First-principles data

[DFT-r2SCAN] 4H-germanium in P6₃/mmc, No. 194, +2% (0001) biaxial strain, out-of-plane dimension fixed: softest optical mode frequency at q = 0 (negative if unstable) = 51.41 cm-1
[SCAN] HfSi2 in Fm-3m (remark: doubtful: it includes the strain energy of another functional's geometry): E_form = 0.3 eV/atom
[DFT-PBE] ordered Hf₀.₇₅Ti₀.₂₅N in R3̄m, No. 166, (101̄0) biaxial strain, ε = +2.4%: strain perpendicular to the (101̄0) plane = -1.562 %
[DFT-PBEsol] NbSe₄Ti in R3̄m, No. 166: calculated E_gap = 0.0 eV
[DFT-PBE] BaCaO₆Sn₂ in P4mm, No. 99, constrained to the BaCaTi₂O₆ lattice: calculated smallest direct gap = 1.980 eV
[AM05] V₂O₅ (divanadium pentoxide) in Cmmm, No. 65, constrained to the Ta₂O₅ lattice: calculated E_gap = 0.0 eV [experiment: unstrained V2O5 (Pmmn): band gap 2.3 eV]
[MACE-MPA-0 (machine-learned potential)] AgAl₂Co in P4/mmm, No. 123 (remark: not the ground state): G_VRH = 51.76 GPa, VRH Young's modulus = 137.9 GPa, elastic tensor component C11 = 227.6 GPa, elastic tensor component C12 = 60.23 GPa, elastic tensor component C13 = 125.1 GPa, elastic tensor component C33 = 154.7 GPa
[DFT-PBE] Li2ZrWO6 in R3: calculated E_gap = 3.1 eV
[LAK] O₃Pb₂Zn in C2/m, No. 12 (remark: doubtful): orientationally averaged effective hole mass (harmonic average) = 1.202 m₀
[rev-vdW-DF2] MgO₂Sn in Cmc2₁, No. 36, pressure: 1 GPa: D_calc = 5.355 g/cm³, average nearest-neighbour interatomic distance = 2.088 Å, mean Mg-site bond distance (CN = 2) = 2.117 Å
[DFT-PBEsol] AsMn₂O₆P, atomically thin sheet (remark: not the ground state): total magnetic moment per atom = 1.0 μB/atom
[WC] TiN (titanium(III) nitride): D(E) averaged from about 0.2 eV below to about 0.2 eV above EF = 0.406 states/eV per atom, average Fermi velocity = 7.258 10⁵ m/s
[SevenNet-0 (machine-learned potential)] Ba3ZrSn2O9 in P4/mmm, -1.2% biaxial strain in the (001) plane: cell volume per atom = 15 Å3/atom
[DFT-PBE] C₅NbW₄ in P6̄m2, No. 187: D(E) averaged from about 0.2 eV below to about 0.2 eV above EF = 0.261 states/eV per atom
[DFT-PBE] CoMgO₆Ti₂ in R3, No. 146, uniaxially strained by +3.6% along [11̄00], zero transverse strain: average nearest-neighbour interatomic distance = 1.929 Å, minimum first-shell coordination distance d_min of O = 1.881 Å, first-shell O bond distance (max.) = 2.255 Å
[GFN1-xTB (tight binding)] BAl3As4 in P-4m2 (remark: without LO-TO splitting): highest phonon wavenumber at q = 0 (without LO–TO splitting) = 544 cm-1
[DFT-PBE] InN₅Sc₂Y₂ in R3m, No. 160: calculated E_gap = 0.6 eV
[HSE06@PBE] HfO₄Sn in Cmmm, No. 65, uniaxially strained by +3% along [100], zero transverse strain: calculated smallest direct gap = 3.597 eV
[r²SCAN+D3(BJ)] NiAs-type magnesium selenide: E_form = -1.5 eV/atom [experiment: MgSe (rocksalt, Fm-3m): formation enthalpy -272.3 kJ/mol, or -1.411 eV/atom (298 K)]
[DFT-PBEsol] ReSnTe₄ in P2/m, No. 10: cell volume per atom = 27 Å3/atom
[PBE+D3(BJ)] romarchite (tin(II) oxide), (001) biaxial strain, ε = -0.8%: strain perpendicular to the (001) plane = 0.547 %
[DFT-PBEsol] As₃Ni in Im3̄, No. 204, constrained to the NiP₃ lattice: calculated E_gap = 0.0 eV
[rev-vdW-DF2] ordered Sn₀.₅Ge₀.₅O in Pmn2₁, No. 31: cell volume per atom = 18 Å3/atom
[MACE-MPA-0 (machine-learned potential)] Ba₂O₆SnTi in Pmm2, No. 25, (100) biaxial strain, ε = +2.4%: strain energy per atom = 10.50 meV/atom, mean in-plane normal stress in the tension-positive convention = 4.701 GPa
[GFN1-xTB (tight binding)] β-trisilicon tetranitride, uniaxial strain ε = +3.6% along [11̄00]: orientationally averaged effective hole mass (harmonic average) = 1.765 m₀, strain energy per atom = 10.69 meV/atom, uniaxial normal stress (compression negative) = 8.602 GPa
[PET-OMat-S (machine-learned potential)] ordered Sn₀.₅Si₀.₅C₄ in Cm, No. 8 (remark: without LO-TO splitting): highest phonon wavenumber at q = 0 (without LO–TO splitting) = 1119 cm-1
[PET-OMat-S (machine-learned potential)] Al₄CoMo in R3̄m, No. 166 (remark: doubtful: it relaxed to a cell whose proportions differ from the given one's by over 8%; without LO-TO splitting): highest phonon wavenumber at q = 0 (without LO–TO splitting) = 381 cm-1
[DFT-PBEsol] Ca₂FeH₆ (dicalcium iron hexahydride) in Fm3̄m, No. 225, constrained to the Ca₂OsH₆ lattice: average nearest-neighbour interatomic distance = 1.805 Å, mean Fe-site bond distance (CN = 6) = 1.596 Å
[DFT-PBE] Cr2CoB2 in Pnma: highest spin magnetic moment among all atomic sites = 0.000 μ_B
[DFT-PBE] ordered Sn₀.₅Si₀.₅O₂ in P2₁, No. 4: average electron effective mass = 0.59 m₀
[EAM (force field)] Ni in I4/mmm, at 4 GPa: cell volume per atom = 11 Å3/atom [experiment: Ni (Fm-3m) at ambient pressure: volume 10.94 Å³/atom (diffraction)]
[PET-OMAD-S (machine-learned potential)] SnGeSb4Te8 in Cm: E_form = -0.1 eV/atom